orthorhombic BiMnO<sub>3</sub>, temperature: 300 K by r2SCAN+U → phonon thermal conductivity along the a axis 1.9 W/(m·K), κ<sub>lat</sub> (b axis) 2.6 W/(m·K), LTC along the c-axis 1.7 W/(m·K)
B20 FeGe in P2<sub>1</sub>3, temperature: 600 K by r2SCAN → lattice thermal conductivity 2.7 W/(m·K), phonon thermal conductivity of the isotopically pure crystal 2.7 W/(m·K), lattice thermal conductivity including grain-boundary scattering (100 nm grains) 2.2 W/(m·K), thermal diffusivity α (lattice only) 0.87 mm²/s, isochoric heat capacity per unit volume 3.09 MJ/(m³ K), heat-capacity-weighted anharmonic phonon linewidth as a percentage of frequency 2.8
infinite-layer SrFeO<sub>2</sub> in P4/mmm, temperature: 300 K by r2SCAN+U → lattice thermal conductivity 7.5 W/(m·K), phonon thermal conductivity of the isotopically pure crystal 7.5 W/(m·K), lattice thermal conductivity including grain-boundary scattering (100 nm grains) 5.7 W/(m·K), thermal diffusivity α (lattice only) 2.9 mm²/s, isochoric heat capacity per unit volume 2.56 MJ/(m³ K), heat-capacity-weighted anharmonic phonon linewidth as a percentage of frequency 2.9
orthorhombic LaScSe<sub>3</sub> in Pnma, temperature: 300 K by r2SCAN+rVV10 → lattice thermal conductivity 1.6 W/(m·K), phonon thermal conductivity of the isotopically pure crystal 1.6 W/(m·K), lattice thermal conductivity including grain-boundary scattering (100 nm grains) 1.4 W/(m·K), thermal diffusivity α (lattice only) 0.99 mm²/s, isochoric heat capacity per unit volume 1.63 MJ/(m³ K), heat-capacity-weighted anharmonic phonon linewidth as a percentage of frequency 1.8
barylite-1O (BaBe<sub>2</sub>Si<sub>2</sub>O<sub>7</sub>), temperature: 600 K by r2SCAN → lattice thermal conductivity 3.3 W/(m·K), phonon thermal conductivity of the isotopically pure crystal 3.3 W/(m·K), lattice thermal conductivity including grain-boundary scattering (100 nm grains) 2.8 W/(m·K), thermal diffusivity α (lattice only) 1.0 mm²/s, isochoric heat capacity per unit volume 3.17 MJ/(m³ K), heat-capacity-weighted anharmonic phonon linewidth as a percentage of frequency 2.4
tetragonal TiGeO<sub>4</sub> in I-4m2, temperature: 300 K by r2SCAN → lattice thermal conductivity 21 W/(m·K), phonon thermal conductivity of the isotopically pure crystal 22 W/(m·K), lattice thermal conductivity including grain-boundary scattering (100 nm grains) 12 W/(m·K), thermal diffusivity α (lattice only) 8.0 mm²/s, isochoric heat capacity per unit volume 2.67 MJ/(m³ K), heat-capacity-weighted anharmonic phonon linewidth as a percentage of frequency 1.5
trigonal V<sub>5</sub>S<sub>6</sub> in P-31c, temperature: 300 K by r2SCAN → lattice thermal conductivity 9.9 W/(m·K), phonon thermal conductivity of the isotopically pure crystal 9.9 W/(m·K), lattice thermal conductivity including grain-boundary scattering (100 nm grains) 5.9 W/(m·K), thermal diffusivity α (lattice only) 4.4 mm²/s, isochoric heat capacity per unit volume 2.24 MJ/(m³ K), heat-capacity-weighted anharmonic phonon linewidth as a percentage of frequency 0.81
half-Heusler ZrIrAs, temperature: 300 K by r2SCAN → lattice thermal conductivity 12 W/(m·K), phonon thermal conductivity of the isotopically pure crystal 13 W/(m·K), lattice thermal conductivity including grain-boundary scattering (100 nm grains) 7.2 W/(m·K), thermal diffusivity α (lattice only) 6.1 mm²/s, isochoric heat capacity per unit volume 2.04 MJ/(m³ K), heat-capacity-weighted anharmonic phonon linewidth as a percentage of frequency 0.57
cubic Bi<sub>4</sub>Si<sub>3</sub>O<sub>12</sub> in I-43d, temperature: 300 K by r2SCAN → lattice thermal conductivity 2.5 W/(m·K), phonon thermal conductivity of the isotopically pure crystal 2.6 W/(m·K), lattice thermal conductivity including grain-boundary scattering (100 nm grains) 1.6 W/(m·K), thermal diffusivity α (lattice only) 1.2 mm²/s, isochoric heat capacity per unit volume 2.09 MJ/(m³ K), heat-capacity-weighted anharmonic phonon linewidth as a percentage of frequency 2.4; vs experiment: thermal conductivity = 3.29 W/(m K) (single crystal, 298 K, thermal diffusivity and specific heat)
Na4UO5 in I4/m, at 300 K by r2SCAN → lattice thermal conductivity 5.1 W/(m·K), phonon thermal conductivity of the isotopically pure crystal 5.1 W/(m·K), lattice thermal conductivity including grain-boundary scattering (100 nm grains) 3.4 W/(m·K), thermal diffusivity α (lattice only) 1.9 mm²/s, isochoric heat capacity per unit volume 2.67 MJ/(m³ K), heat-capacity-weighted anharmonic phonon linewidth as a percentage of frequency 3.1
orthorhombic Mn<sub>2</sub>CoGa in Imm2, temperature: 300 K by r2SCAN (remark: metallic, and in good metals electrons carry most of the heat; the lattice part leaves out scattering by electrons, so may be too high) → lattice thermal conductivity 15 W/(m·K), phonon thermal conductivity of the isotopically pure crystal 15 W/(m·K), lattice thermal conductivity including grain-boundary scattering (100 nm grains) 12 W/(m·K), thermal diffusivity α (lattice only) 5.1 mm²/s, isochoric heat capacity per unit volume 2.94 MJ/(m³ K), heat-capacity-weighted anharmonic phonon linewidth as a percentage of frequency 0.73
KNd2CuS4 in Cmcm, at 300 K by r2SCAN → phonon thermal conductivity along the a axis 2.9 W/(m·K), κ<sub>lat</sub> (b axis) 1.5 W/(m·K), LTC along the c-axis 1.8 W/(m·K)
monoclinic ZnMnO(PO<sub>4</sub>) in C2/c, temperature: 300 K by r2SCAN+U → lattice thermal conductivity 1.9 W/(m·K), phonon thermal conductivity of the isotopically pure crystal 1.9 W/(m·K), lattice thermal conductivity including grain-boundary scattering (100 nm grains) 1.8 W/(m·K), thermal diffusivity α (lattice only) 0.76 mm²/s, isochoric heat capacity per unit volume 2.53 MJ/(m³ K), heat-capacity-weighted anharmonic phonon linewidth as a percentage of frequency 5.8
triclinic CuNi<sub>2</sub>TeO<sub>6</sub> in P1, temperature: 300 K by r2SCAN+U → lattice thermal conductivity 8.4 W/(m·K), phonon thermal conductivity of the isotopically pure crystal 8.4 W/(m·K), lattice thermal conductivity including grain-boundary scattering (100 nm grains) 5.0 W/(m·K), thermal diffusivity α (lattice only) 2.8 mm²/s, isochoric heat capacity per unit volume 3.00 MJ/(m³ K), heat-capacity-weighted anharmonic phonon linewidth as a percentage of frequency 1.7
rhombohedral LiGaGeO<sub>4</sub> in R-3, temperature: 300 K by r2SCAN → phonon thermal conductivity along the a axis 6.0 W/(m·K), κ<sub>lat</sub> (b axis) 6.0 W/(m·K), LTC along the c-axis 8.7 W/(m·K)
grattarolaite (Fe3O3(PO4)) in R3m, at 600 K by r2SCAN+U → lattice thermal conductivity 2.1 W/(m·K), phonon thermal conductivity of the isotopically pure crystal 2.1 W/(m·K), lattice thermal conductivity including grain-boundary scattering (100 nm grains) 1.9 W/(m·K), thermal diffusivity α (lattice only) 0.67 mm²/s, isochoric heat capacity per unit volume 3.18 MJ/(m³ K), heat-capacity-weighted anharmonic phonon linewidth as a percentage of frequency 7.2